Simulation summary

GGA-PBE predicts that AuAgPb6 [R-3m] has a density of states within about 0.2 eV of the Fermi energy of 0.452 states/eV per atom.
GGA-PBEsol gives PtNi<sub>3</sub>SiGe<sub>3</sub> [Pm] (-2% biaxial strain in the (001) plane) a density of states within about 0.2 eV of the Fermi energy of 0.332 states/eV per atom, a total energy per atom referenced to zero strain of 9.796 meV per atom and an average in-plane stress (σ<sub>xx</sub> + σ<sub>yy</sub>)/2 (tensile > 0) of -5.511 GPa.
LDA gives TiSiC<sub>2</sub> [R3m] a formation energy from the elements of -0.07 eV atom⁻¹.
GGA-PBE predicts that ordered Cs<sub>0.5</sub>Li<sub>0.5</sub>PbCl<sub>3</sub> [P4/mmm] (at 1.5 GPa) has a V/N of 34.6 A^3/atom.
PET-MAD-S 1.6 (machine-learned potential) gives SrZrPt2Bi2 [R3m] a softest optical mode frequency at q = 0 (negative if unstable) of 45.98 1/cm.
WC gives a two-dimensional crystal of NbSnSe<sub>4</sub> an E<sub>vac</sub> − E<sub>F</sub> of 5.36 eV.
PBE+D3(BJ) predicts that ordered W<sub>0.5</sub>Mo<sub>0.5</sub>S<sub>1.5</sub>Se<sub>0.5</sub> [P3m1] (-0.75% biaxial strain in the (0001) plane) has a V/N of 17.7 A^3/atom.
GGA-PBE gives ordered Hf<sub>1.5</sub>Zr<sub>1.5</sub>SiO<sub>8</sub> [C2] (remark: doubtful) an electron effective mass of 3.99 m₀.
r²SCAN gives Pd3In2Bi2 [C2/m] a V/N of 22.1 A^3/atom.
GGA-PBE predicts that LaIr<sub>2</sub>Si<sub>2</sub> [I4/mmm] has a V/N of 17.8 A^3/atom. In experiments on it, the volume is 17.18 Å³/atom (diffraction).
GGA-PBE predicts that CaTiO<sub>2</sub>Se [Amm2] (at 10 GPa) has a V/N of 15.0 A^3/atom.
r²SCAN gives Ta<sub>2</sub>VAl<sub>9</sub> [Fmmm] a density of states within about 0.4 eV of the Fermi energy of 0.179 states/eV per atom.